compound & symmetry & case & measured & functional & remark & result \\
\hline
trigonal SrPbSO$_6$ & P312 & keeping the CaPbSO$_6$ lattice & - & DFT-r2SCAN & - & lowest zone-center optical phonon frequency (negative if imaginary) -57.03 1/cm; average ε$_∞$ 3.946; zero-frequency electronic refractive index (directional average) 1.986; n$_e$ − n$_o$ -0.347 \\
trigonal Al$_3$NP$_2$ & P3m1 & - & - & SCAN+rVV10 & - & enthalpy of formation -0.75 eV per atom \\
tetragonal potassium sulfide KS$_8$ & I4/mmm & - & - & DFT-PBEsol & without LO-TO splitting & ω$_{max}$(Γ) 681 1/cm \\
trigonal magnesium lanthanum copper phosphide MgLaCuP$_2$ & P3m1 & - & - & DFT-PBEsol & doubtful & static relative permittivity 22.0 \\
tetragonal Ti-Pd-Cu compound Ti$_2$PdCu & P4/mmm & keeping the Sc$_2$PdCu lattice & - & DFT-r2SCAN & - & lowest zone-center optical phonon frequency (negative if imaginary) -36.19 1/cm \\
orthorhombic Ba$_2$GeO$_4$ (barium orthogermanate) & Pnma & - & - & SevenNet-0 (machine-learned potential) & - & highest phonon frequency at q = 0 for the cell used in the calculation 703.7 1/cm \\
InN & F-43m & - & InN (F-43m): highest zone-centre phonon = 457 cm⁻¹ (film, Raman scattering) & DFT-r2SCAN & without LO-TO splitting & ω$_{max}$(Γ) 458 1/cm \\
monoclinic ScSeO$_3$Cl & P2$_1$/m & - & - & DFT-PBEsol & - & atomic volume 17.2 A^3/atom \\
ordered In$_{0.25}$Al$_{0.25}$Ga$_{0.5}$P$_{0.25}$Sb$_{0.75}$ & #8 & - & - & DFT-HSE06 & - & calculated VBM–CBM gap 0.64 eV \\
Ti3TaIn2 & P4/mmm & - & - & DFT-r2SCAN & - & a 3.314 Å; cell length c 10.12 Å; ρ 8.280 g/cm3; average nearest-neighbor distance 2.861 Å \\
rhombohedral tungsten molybdenum oxide WMoO$_4$ & R3m & - & - & rVV10 & without LO-TO splitting & ω$_{max}$(Γ) 697 1/cm \\
RbMgAs3O6 & R3 & - & - & DFT-r2SCAN & - & orientationally averaged effective hole mass (harmonic average) 1.964 m_0 \\
CH4 & C2/c & at 8 GPa & - & rVV10 & - & lowest zone-center optical phonon frequency (negative if imaginary) 150.7 1/cm \\
monoclinic LiMnO$_2$ (lithium manganese(III) oxide) & P2/c & - & - & PBEsol+DMFT & - & largest long-lived d-shell local moment in the paramagnetic state 3.858 μB; largest instantaneous d-shell magnetic moment 3.941 μB \\
Ba4SSe3 & Cmmm & +1.2% biaxial strain in the (100) plane & - & DFT-PBEsol & - & strain energy 2.340 meV/atom; average in-plane normal stress (+ tensile, − compressive) 0.898 GPa \\
InAl3Sb4 & P-43m & at 1 GPa & - & GW (G0W0 from HSE06) & - & calculated VBM–CBM gap 1.60 eV \\